Simulation summary

compound	space group	case	theory	remark	result	measured
alpha-BeCl2	Ibam	+2% biaxial strain in the (100) plane	HSE	-	calculated band-gap energy 7.9 eV	-
scandium aluminate	R3c	ε = +2% along [1-100], all other strain components zero	SCAN	-	calculated lowest direct bandgap 5.307 eV	-
SnMgO2	-	nanosheet, biaxial strain ε∥ = +1%	r²SCAN	-	CBM depth below vacuum 2.8 eV	-
diamond-cubic Ge	Fd-3m	-	PBE+D2	-	V/N 22 Å3/atom	volume 22.64 Å³/atom (298 K, diffraction)
InGaAl2P4	R3m	(0001)-plane biaxial strain: -2%	GGA-PBEsol	-	cell length a 3.853 Å; lattice parameter c 39.05 Å; density 3.596 g cm⁻³; mean NN distance 2.369 Å; shortest bond length from Al to its first coordination sphere 2.348 Å; largest Al–ligand distance in the first coordination shell 2.364 Å	-
TaGe	F-43m	-	PET-OMat-S (machine-learned potential)	without LO-TO splitting	highest optical phonon frequency at Γ 232 cm⁻¹	-
Co3NiSi8	Cmmm	-	PW91	-	V/N 13 Å3/atom	-
copper iron tin sulfide	Fmm2	-	GGA-PBE	-	largest Fe–ligand distance in the first coordination shell 2.291 Å	-
InGaSb2	Cm	-	AM05	-	V/N 25 Å3/atom	-
AuAlSe2	-	sheet, +0.75% biaxial strain in its plane	MACE-MPA-0 (machine-learned potential)	doubtful: it relaxed to a cell whose proportions differ from the given one's by over 8%	lowest zone-center optical phonon frequency (negative if imaginary) 51.59 cm⁻¹	-
Ag3Cu4Al5	Cmm2	pressurized to 20 GPa	WC	-	electronic density of states near the Fermi level (within about 0.4 eV) 0.266 states/eV per atom	-
LiAlNBr	R3m	-	PBE+D3(BJ)	-	ΔHf -0.3 eV atom⁻¹	-